Calculated properties

Fe<sub>2</sub>Ni (Fm-3m) by GGA-PBE → cell volume per atom 13.8 Å^3/atom
delta-TiN by GGA-PBE → cell volume per atom 9.6 Å^3/atom [experiment: volume 9.49 Å³/atom (diffraction)]